Calculated properties

crystal & symmetry & experiment & functional & remark & calculated energy gap [eV] \\
\hline
Fe$_{2}$PrBaSi$_{6}$ & No. 99 & - & r2SCAN meta-GGA & 4f levels left out & 0.00 \\
Ta$_{2}$Y$_{2}$O$_{7}$Cl$_{2}$ & No. 12 & - & GW (G0W0 from r²SCAN) & - & 5.22 \\
Cu$_{2}$CaS$_{2}$ & No. 164 & - & HSE06 hybrid DFT & - & 2.48 \\
SrLiSF & No. 129 & - & GW (G0W0 from r²SCAN) & - & 5.87 \\
Zr$_{7}$Y$_{3}$Si$_{6}$ & No. 6 & - & r2SCAN meta-GGA & - & 0.00 \\
YNaO$_{2}$ & No. 166 & - & DD-r²SCANH with spin-orbit coupling & - & 7.60 \\
YNaF$_{4}$ & No. 125 & - & HSE06 hybrid DFT & - & 9.34 \\
CdNa$_{2}$SiO$_{4}$ & No. 7 & - & HSE06 hybrid DFT & - & 4.18 \\
Mg$_{3}$BN$_{3}$ & No. 123 & - & HSE06 hybrid DFT & - & 1.26 \\
AcKO$_{2}$ & No. 166 & - & HSE06 hybrid DFT & - & 4.55 \\
ZnPbF$_{6}$ & No. 148 & - & r2SCAN meta-GGA & - & 2.55 \\
A-type Pr2O3 & P-3m1 & band gap 3.8 eV (hexagonal) & r2SCAN meta-GGA & 4f levels left out & 4.17 \\
AgMg2InTe4 & I-4 & - & HSE06 hybrid DFT & - & 1.85 \\
HgHf$_{2}$C & No. 194 & - & r²SCAN+rVV10 & - & 0.00 \\
Hf$_{2}$Y$_{2}$HO & No. 115 & - & DFT (PBE) & - & 0.00 \\
PtZrGe & No. 216 & - & QSGW & - & 1.42 \\
brannerite-type V$_{2}$MgO$_{6}$ & - & - & HSE06 hybrid DFT & - & 4.14 \\
ordered Ga$_{0.5}$Al$_{1.5}$O$_{3}$ & No. 146 & Ga0.5Al1.5O3 (alloy, R-3c): band gap 7.88 eV (film, XPS energy-loss onset) & GW (G0W0 from r²SCAN) & - & 8.17 \\
Cd$_{2}$Br$_{3}$ & No. 164 & - & DD-RSH-CAM with spin-orbit coupling & - & 1.23 \\
AlCsSiO$_{4}$ & No. 216 & - & HSE06 hybrid DFT & - & 6.54 \\
ordered Cs$_{0.2}$K$_{0.8}$F & No. 87 & - & HSE06 hybrid DFT & - & 7.28 \\
AlB2-type ZrB$_{2}$ & No. 191 & - & r²SCAN+rVV10 & - & 0.00 \\
AgYS$_{2}$ & No. 62 & - & r²SCAN+rVV10 & - & 2.55 \\
PtGd & No. 62 & - & r2SCAN meta-GGA & - & 0.00 \\